Calculated properties

ordered In0.2Al0.8Sb (space group Cm, No. 8) by PBEsol → atomic volume 30.2 Å^3/atom
Rb2CdFCl3 (space group Immm, No. 71) by LDA → atomic volume 25.2 Å^3/atom
AgCdGaTe3 (space group P1, No. 1) by MACE-MPA-0 (machine-learned potential) → atomic volume 33.5 Å^3/atom
TiAsSe (space group C2/m, No. 12) by LDA → atomic volume 17.0 Å^3/atom
Ga6PAs4Sb (space group P3m1) by HSE06 → atomic volume 23.5 Å^3/atom
Ga2NAs (space group P3m1, No. 156), +0.5% (0001) biaxial strain by rMS-RPBEl → atomic volume 17.3 Å^3/atom
In2SnTe (space group I-42d, No. 122) by SevenNet-0 (machine-learned potential) → atomic volume 37.9 Å^3/atom
Cu2ZnGeTe3S (space group Cm), +1.2% uniaxial strain along [010] by PET-OMAD-S (machine-learned potential) → atomic volume 24.5 Å^3/atom
CdPbF6 (space group R-3, No. 148), -1.5% (0001) biaxial strain by PBEsol → atomic volume 16.0 Å^3/atom
Zr3SeS (space group Cmcm, No. 63) by B3PW91 → atomic volume 21.8 Å^3/atom
GeSe2 (space group Pa-3) by HSE06 → atomic volume 25.4 Å^3/atom
ZrAgSn (space group I4mm, No. 107) by PBEsol → atomic volume 20.4 Å^3/atom
RbKPdBr3Cl (space group Pm, No. 6) by PET-MAD-S 1.6 (machine-learned potential) → atomic volume 34.3 Å^3/atom
AgY2 (space group P4/mmm, No. 123) by r²SCAN → atomic volume 27.1 Å^3/atom
Ta3TiV2C6 (space group P4mm, No. 99) by PET-OMat-S (machine-learned potential) → atomic volume 10.4 Å^3/atom
CdSn4S5 (space group I4, No. 79) by vdW-DF3-opt1 → atomic volume 23.5 Å^3/atom
CrFe2Rh (space group I4/mmm) by PBEsol (remark: doubtful) → atomic volume 11.8 Å^3/atom
NaAuZn2Sn (space group I4mm, No. 107) by PBEsol → atomic volume 20.2 Å^3/atom
CrB4 (space group Immm, No. 71), +0.8% (001) biaxial strain by r2SCAN+rVV10 → atomic volume 7.4 Å^3/atom; vs measured: unstrained CrB4 (Immm): volume = 7.45 Å³/atom (diffraction)
CaAgGa3 (space group I-4m2, No. 119) by r2SCAN+SOC → atomic volume 19.8 Å^3/atom
TiNb2 (space group Cmmm, No. 65) by r²SCAN → atomic volume 17.7 Å^3/atom
CaCuPtSi2 (space group I-4m2, No. 119) by HSEsol → atomic volume 16.5 Å^3/atom
W3Cu (space group Pm-3n) by PET-OMAD-S (machine-learned potential) → atomic volume 14.7 Å^3/atom
SrO (space group P63/mmc, No. 194) by PBEsol → atomic volume 16.6 Å^3/atom; vs measured: SrO (Fm-3m): volume = 14.99 Å³/atom (diffraction)